According to r²SCAN+rVV10, PdAlTe2 (P-3m1) has a volume of 27.8 Å³ per atom.

At the r2SCAN meta-GGA level, BaMg₂Cl₆ (P3̄1m) shows a volume of 27.4 Å³ per atom.

At the HSE06 hybrid DFT level, K2MgZn5O7 (Pmn21) shows a volume of 13.2 Å³ per atom.

At the r2SCAN meta-GGA level, LaPrF₆ (P321) shows a volume of 13.4 Å³ per atom.

According to r2SCAN meta-GGA, Cs2AgVS4 (Fddd) has a volume of 31.2 Å³ per atom. In experiments on it, the volume is 30.87 Å³/atom (diffraction).

According to r²SCAN+U, Ba₆Nd₂YMo₃O₁₈ (C2/m) has a volume of 15.4 Å³ per atom.

According to r²SCAN+rVV10, Ta₄₉As₆Se₁₇ (Pmm2) has a volume of 18.4 Å³ per atom.

According to HSEsol, In₂TeS₂ (I4₁md) has a volume of 31.1 Å³ per atom.

According to r2SCAN meta-GGA, CaY7Ag2GeSi6As3 (Cm) has a volume of 22.2 Å³ per atom.

According to DFT (PBEsol), ZnHfTe (P4/nmm) has a volume of 20.7 Å³ per atom.

At the r²SCAN+D4 level, LiSb₄Te₄ (P3̄m1) shows a volume of 30.1 Å³ per atom.

At the r2SCAN meta-GGA level, MgAl₂GeP₄ (I4̄) shows a volume of 21.2 Å³ per atom.

According to r2SCAN meta-GGA, Zr₁₁TiGe₂N₄Te₂ (Pmm2) has a volume of 17.3 Å³ per atom.

At the r2SCAN meta-GGA level, La12CuMg5Pt5TaO36 (P-1) shows a volume of 12.6 Å³ per atom.

At the r2SCAN meta-GGA level, tristrontium tungstate (R3̄) shows a volume of 16.0 Å³ per atom.

According to r2SCAN meta-GGA, Sc2Zr3C2O4 (P-3m1) has a volume of 12.0 Å³ per atom.